{"compound": "monoclinic Dy2Pd2Ga", "space_group": "C2/c, monoclinic", "method": "linear response in r2SCAN", "r2SCAN electron-phonon coupling strength": 0.49}
{"compound": "Pt", "space_group": "Fm-3m", "method": "linear response in r2SCAN", "r2SCAN electron-phonon coupling strength": 0.61, "experiment": "electron–phonon coupling constant = 0.6 (empirical, from tunnelling, Tc and specific heat)"}
{"compound": "NaCl-type SnAs", "method": "linear response in r2SCAN", "r2SCAN electron-phonon coupling strength": 0.55, "experiment": "electron–phonon coupling constant = 0.62 (by McMillan's formula, from transport and heat capacity measurements)"}
{"compound": "MAX-phase Zr2InN", "method": "linear response in r2SCAN", "r2SCAN electron-phonon coupling strength": 0.41}
{"compound": "CuIn2Se4", "space_group": "Fd-3m", "method": "linear response in r2SCAN", "r2SCAN electron-phonon coupling strength": 0.17}
{"compound": "hexagonal ThPtAl", "space_group": "P-62m, hexagonal", "method": "linear response in r2SCAN", "r2SCAN electron-phonon coupling strength": 0.26}
{"compound": "hexagonal ScNi2Ge", "space_group": "P63/mmc, hexagonal", "method": "linear response in r2SCAN", "r2SCAN electron-phonon coupling strength": 0.29}
{"compound": "tetragonal ThGeS", "space_group": "I4/mmm, tetragonal", "method": "linear response in r2SCAN", "r2SCAN electron-phonon coupling strength": 0.86}